Computed values

V2Se5 (space group I4/mmm), at 2 GPa by DFT-r2SCAN => volume 32.7 Å^3/atom
monoclinic WMoSeTe3 (space group Pm), +1% isotropic strain within the (001) plane by PBE+D3(BJ) => volume 23.5 Å^3/atom
rhombohedral BaHgO2 (space group R-3m), +2.4% [1-100] uniaxial strain by DFT-PBE => volume 25.3 Å^3/atom [experiment: unstrained BaHgO2 (P6322): volume 20.59 Å³/atom (diffraction)]
rhombohedral ScAlO3 (space group R3), ordered, space group R3, 50% unlike pairs by MACE-MPA-0 (machine-learned potential) => volume 10.3 Å^3/atom [experiment: ScAlO3 (Pnma): volume 9.30 Å³/atom (293 K, diffraction)]
CaCdO2 (space group P4/mmm) by DFT (LDA) => volume 13.7 Å^3/atom
orthorhombic Ru7Pt3 (space group Amm2), -2.4% [001] uniaxial strain by DFT-PBEsol => volume 13.7 Å^3/atom
MgO (space group Fm-3m) by DFT-r2SCAN => volume 9.2 Å^3/atom [experiment: volume 9.28 Å³/atom (77 K, diffraction)]
rhombohedral Li4Fe3CoO8 (space group R-3m) by DFT-PBEsol => volume 8.6 Å^3/atom
tetragonal Ba2VNbO6 (space group P4/mmm) by MACE-MPA-0 (machine-learned potential) => volume 14.0 Å^3/atom
TiNbCuRuAl4 (space group P-4m2), -1.5% uniaxial strain along [100] by DFT-PBE => volume 15.2 Å^3/atom
zincblende GaN (space group F-43m) by r2SCAN+D3(BJ) => volume 11.6 Å^3/atom [experiment: GaN (P63mc): volume 11.52 Å³/atom (diffraction)]
Pt2Mo-type VNi2 (space group Immm), at p = 3 GPa by PET-OMAD-S (machine-learned potential) => volume 10.8 Å^3/atom [experiment: VNi2 (Immm) at ambient pressure: volume 11.57 Å³/atom (diffraction)]
monoclinic In6AlAs7 (space group Cm) by MACE-MPA-0 (machine-learned potential) => volume 28.7 Å^3/atom
trigonal ScGaN2 (space group P3m1), +2% isotropic strain within the (11-20) plane by LAK => volume 13.7 Å^3/atom
trigonal CoIr2 (space group P-3m1) by SevenNet-0 (machine-learned potential) => volume 13.3 Å^3/atom
tetragonal Hg2BeS2Se (space group I-4m2) by PBE+D3(BJ) => volume 22.3 Å^3/atom
trigonal GeBiSb3Se7 (space group P3m1) by r2SCAN+rVV10 => volume 26.6 Å^3/atom
ScY2AlO6 (space group R3) by DFT-r2SCAN => volume 12.1 Å^3/atom
NaGa4 (space group I4/mmm) by DFT (LDA) => volume 18.7 Å^3/atom [experiment: volume 19.96 Å³/atom (diffraction)]
ilmenite-type MnSnO3, -0.75% isotropic strain within the (0001) plane by SevenNet-l3i5 (machine-learned potential) => volume 12.5 Å^3/atom [experiment: unstrained MnSnO3 (R-3): volume 12.02 Å³/atom (diffraction)]
trigonal Sb2SSe2 (space group P3m1), at p = 3 GPa by vdW-DF-cx => volume 25.3 Å^3/atom
tetragonal WMoCuAl5 (space group P4/mmm) by SevenNet-l3i5 (machine-learned potential) => volume 14.7 Å^3/atom
rhombohedral GaAlO3 (space group R3c) by MACE-MPA-0 (machine-learned potential) => volume 9.3 Å^3/atom
rhombohedral Hg4ZnSe5 (space group R3m), +2% [0001] uniaxial strain by DFT-PBE => volume 29.8 Å^3/atom
delafossite CuScO2 (space group R-3m) by SCAN => volume 12.7 Å^3/atom [experiment: volume 12.75 Å³/atom (diffraction)]
γ-Si3N4 (space group Fd-3m) by CHGNet 0.3.0 (machine-learned potential) => volume 8.4 Å^3/atom [experiment: Si3N4 (P63/m): volume 10.39 Å³/atom (200 K, diffraction)]
cubic LiPd2Sn (space group Fm-3m) by MACE-MPA-0 (machine-learned potential) => volume 16.0 Å^3/atom [experiment: volume 15.36 Å³/atom (diffraction)]
InGaZnO4 (space group R3m), -1% biaxial strain in the (0001) plane by DFT-PBEsol => volume 11.6 Å^3/atom
HfTiGe2 (space group Pmma), +0.75% biaxial strain in the (001) plane by DFT (LDA) => volume 16.7 Å^3/atom
orthorhombic W2MoO9 (space group Cmmm) by SevenNet-l3i5 (machine-learned potential) => volume 15.6 Å^3/atom
cubic TaW3 (space group Fm-3m) by revPBE => volume 16.7 Å^3/atom
GaAl2BN4 (space group Pm) by PET-OMat-S (machine-learned potential) => volume 9.7 Å^3/atom